First-principles data

| Formula | Symmetry | Theory | Volume [Å³/atom] | measured |
|---|---|---|---|---|
| triclinic C19H12F5NO2S | P-1 | r²SCAN+rVV10 | 10.1 | - |
| triclinic BaMg2(BO3)2 | P-1 | r2SCAN | 13.7 | - |
| monoclinic Na2UPu2Se6 | C2/m | r²SCAN+rVV10 | 28.2 | - |
| monoclinic K3TlSc2O6 | C2/m | r2SCAN | 14.3 | - |
| double perovskite Ba2YSbO6 | - | r2SCAN | 15.0 | - |
| BiCuIrO5 | Cc | r2SCAN | 13.1 | - |
| cubic Mg3Cu2Ga | Fd-3m | r2SCAN | 16.4 | - |
| monoclinic La3Rh4Al7 | C2/m | r2SCAN | 19.1 | - |
| trigonal Sr3Mn2FeO9 | P-3m1 | r²SCAN+U | 11.4 | - |
| hexagonal Y5Ge3O | P63/mcm | r2SCAN | 21.5 | - |
| Ba3Rh2MoO9 | P63/mmc | r2SCAN | 13.5 | - |
| triclinic FeSb4O12 | P1 | r²SCAN+U | 12.1 | - |
| orthorhombic AgAu5Zn6 | Cmmm | r2SCAN | 15.6 | - |
| cubic Tl2ZnVF6 | Fm-3m | r²SCAN+U | 14.4 | - |
| tetragonal WNi14Zn | P4/mmm | r2SCAN | 10.9 | - |
| orthorhombic Ba4Ag3Sn | Pmm2 | r2SCAN | 37.5 | - |
| monoclinic Cr2P3TeO12 | Cc | r²SCAN+U | 12.7 | - |
| Zr2CuAg | P4mm | r2SCAN | 18.7 | - |
| hexagonal Mg6MnN5 | P63/mcm | r2SCAN | 12.2 | - |
| Y2Ni4InSi3 | P-4m2 | r2SCAN | 15.7 | - |
| Ta3V3Rh2 | R32 | r2SCAN | 15.2 | - |
| monoclinic CeTh5S6 | C2/m | r2SCAN | 23.5 | - |
| NiAs-type PtBi | P63/mmc | r2SCAN | 23.0 | volume = 22.13 Å³/atom (diffraction) |
| cubic RhPdGe | F-43m | r2SCAN | 15.8 | - |